F53Ho13Na14 (P1, triclinic)
functional: r2SCAN0
remark: 4f levels left out
calculated minimum direct energy gap: 10.07 eV

B2NiReTa (Imm2, orthorhombic)
functional: DFT-PBEsol
volumetric mass density: 14.45 g/cc
formation energy ΔE_cp relative to the most competing phases: -40 meV/atom
N(E_F): 0.24 per eV per atom

ErHg3Mg2 (P-3m1, trigonal), (10-12) face
functional: DFT (LDA)
work function Φ: 4.11 eV

DyGaSn (Cmcm, orthorhombic), (041) face
functional: DFT (r2SCAN)
work function Φ: 3.58 eV

bismuth tellurium iodide (F-43m, cubic)
functional: r2SCAN+rVV10
volumetric mass density: 6.43 g/cc
formation energy ΔE_cp relative to the most competing phases: 19 meV/atom
cohesive energy: 2.56 eV per atom
experiment: BiTeI (P3m1): density = 6.91 g/cm³ (experimental density)

La2Nb2O12SrW (P21/c, monoclinic)
functional: DFT (r2SCAN)
formation energy per atom: -3.23 eV per atom

GaNbZn2 (P42/mmc, tetragonal)
functional: DFT (r2SCAN)
net magnetic moment μ: 0.00 μB per atom

Ba4Pd6Sb17 (I-43m, cubic)
functional: DFT (r2SCAN)
formation energy per atom: -0.35 eV per atom

B2Be2O5 (Cm, monoclinic)
functional: DFT (r2SCAN)
formation energy per atom: -2.65 eV per atom

BeGeN2 (Pmc21, orthorhombic)
functional: DFT (r2SCAN)
volumetric mass density: 4.96 g/cc
formation energy ΔE_cp relative to the most competing phases: -164 meV/atom
cohesive energy: 5.08 eV per atom

SmNiB3C (I-42m), (111) surface, no spin
functional: DFT (r2SCAN)
surface energy: 1.55 J m⁻²

thortveitite (scandium pyrosilicate), temperature: 300
functional: Boltzmann equation in r2SCAN
average κ_L at 300 K (BTE, r2SCAN): 10.17 W/m-K
minimum principal component of κ_ph(300 K) from the BTE at the r²SCAN level: 9.27 W/m-K
lattice thermal conductivity anisotropy ratio κ_max/κ_min at 300 K (BTE, r2SCAN): 1.17
mean relative phonon linewidth at 300 K (BTE, r2SCAN): 1.74 %
relative coherence contribution to the lattice thermal conductivity at 300 K (BTE, r2SCAN): 4.09 %
experiment: thermal conductivity = 9.3 W/(m K) (polycrystal, 295 K, steady-state thermoreflectance)

Hg2K (Imma, orthorhombic)
functional: DFT (r2SCAN)
formation energy per atom: -0.30 eV per atom
experiment: formation enthalpy = -18.5 kcal/mol (orthorhombic, 298 K)

AgAl2LiTe4 (I-4, tetragonal)
functional: HSE06+D3
net magnetic moment μ: 0.00 μB per atom

GeIrP (Pmn21, orthorhombic), (110) face
functional: DFT (r2SCAN)
surface energy: 1.39 J m⁻²

Ga2InN3 (Cc, monoclinic)
functional: r2SCANh
calculated minimum direct energy gap: 1.84 eV
calculated fundamental gap including spin–orbit effects: 1.84 eV
volumetric mass density: 6.54 g/cc
formation energy ΔE_cp relative to the most competing phases: 39 meV/atom